[PBE+D3(BJ)] ZrHf3Se8 in P2/m, (100) biaxial strain, ε = +0.75%: lattice constant a = 6.050 Å, lattice constant b = 7.505 Å, lattice constant c = 6.490 Å, density = 7.092 g/cm³, mean distance to the nearest neighbour = 2.676 Å, shortest distance from Se to its first shell of neighbours = 2.674 Å
[LDA (VWN)] Eu2CdZn in P4/mmm, at 2 GPa: theoretical band gap = 0.00 eV
[DFT-PBE] Cu3CTe in Amm2, with the lattice vectors of Cu3CSe: density of states within about 0.2 eV of the Fermi level = 0.505 states/eV per atom
[DFT-PBEsol] calcium dicarbide in P-1, relaxed from P-1 polymorph 1: energy relative to the I4/mmm structure = -0.63 meV/atom
[rev-vdW-DF2] Zn3H4O5 in P-3m1: theoretical smallest direct gap = 1.753 eV
[SevenNet-0 (machine-learned potential)] Ni4PtCr5 in P4/mmm: bulk modulus = 244 GPa
[GW (G0W0 from PBE)] NaCl-type caesium fluoride, +3% biaxial (001) strain at constant perpendicular cell length: theoretical band gap = 8.07 eV; vs experimental value: unstrained CsF (Fm-3m): band gap 9.9 eV
[PBE+D2] Sn4S5Se3 in Cm: theoretical band gap = 0.52 eV; vs experimental value: SnS1.25Se0.75 (alloy, P-3m1): optical gap 1.71 eV (300 K, piezoreflectance)
[EAM (force field)] CuZr in Pm-3m, +3% biaxial strain in the (111) plane: volume = 17.4 Å³/atom
[DFT-PBE] hafnium zirconate in Pc, under uniaxial strain of -1% in the [100] direction: theoretical smallest direct gap = 3.884 eV
[DFT-PBE] AgAu in P-6m2: volume = 18.0 Å³/atom
[DFT-PBE] SiGe in I-4m2: volume = 17.3 Å³/atom